Computed values

Compound  Symmetry  System  Functional  Calculated band gap [eV]  observed
Y5C3P  Cmcm  -  DFT (r2SCAN)  0.0  -
Ca3CuOsO6  R-3c  -  r2SCAN+U  1.3  -
In2CrTe6  P1  -  r2SCAN+rVV10  0.6  -
Cu2HgSn2O4  Cm  -  r2SCAN+rVV10  0.0  -
NbVTe3  P3m1  -  r2SCAN+rVV10  0.0  -
K4TiSiF12  P-3m1  -  GW (G0W0@r2SCAN)  9.7  -
Ba2AgAu6  C2  -  DFT (r2SCAN)  0.0  -
HfFe4Si2  P4_2/mnm  spin-paired calculation  DFT (r2SCAN)  0.0  -
wurtz-stannite Ag2CdSiS4  -  -  G0W0 with spin-orbit coupling  2.4  band gap = 2.56 eV (powder, diffuse reflectance)
ScMoO4F  C2/c  -  hybrid DFT (HSE06)  5.4  -
Y2MgSe4  C2/m  -  hybrid DFT (HSE06)  2.4  -
Mg3TiSe5  P2/c  -  r2SCAN+rVV10  0.3  -
ZnTiN2  Pna2_1  -  DFT (r2SCAN)  2.7  -
MnAl2VTeSe4  Pm  -  DFT (r2SCAN)  0.4  -
Bi8IrO15  Cm  -  DFT (r2SCAN)  0.0  -
LiBSe2O8  P-4  -  hybrid DFT (HSE06)  6.0  -